Simulation summary

| Formula | Symmetry | System | Functional | Result | experiment |
|---|---|---|---|---|---|
| Zn₂Zr₃O | No. 213 | - | DFT (r2SCAN) | bulk modulus K 134 GPa | - |
| famatinite Cu₃SbS₄ | No. 121 | - | r2SCAN+rVV10 | V/N 19 A^3/atom | volume 19.49 Å³/atom (diffraction) |
| kesterite SnZnAg₂Te₄ | - | - | r2SCAN+rVV10 | V/N 32 A^3/atom | - |
| ZnSb2 | I4122 | - | r2SCAN+rVV10 | calculated Eg 0.0 eV | - |
| HgCd2S3 | Fdd2 | - | r2SCAN, on the structure from r2SCANh | r2SCAN electronic dielectric constant ε∞ 6.57 | - |
| Rh7Ir2 | P-31m | (2-1-12) surface | r2SCAN+rVV10 | surface energy 3.0 J m⁻² | - |
| Ba4Te2I3 | P-3m1 | - | vdW-DF-cx | V/N 44 A^3/atom | - |
| Ga₃InO₆ | No. 8 | - | r2SCANh | static dielectric constant 10 | - |
| Al₃Pd₂Gd | No. 191 | - | DFT (r2SCAN) | V/N 18 A^3/atom | volume 17.60 Å³/atom (diffraction) |
| Rh5Pt2 | C2/m | - | DFT (r2SCAN) | magnetic moment per atom 0.0 Bohr magnetons per atom | - |
| InSCl | No. 14 | - | hybrid DFT (HSE06) | calculated lowest direct bandgap 3.44 eV; calculated fundamental gap including spin–orbit effects 3.43 eV | - |
| NiBaS₂ | No. 129 | - | r2SCAN+rVV10 | V/N 22 A^3/atom | volume 21.82 Å³/atom (diffraction) |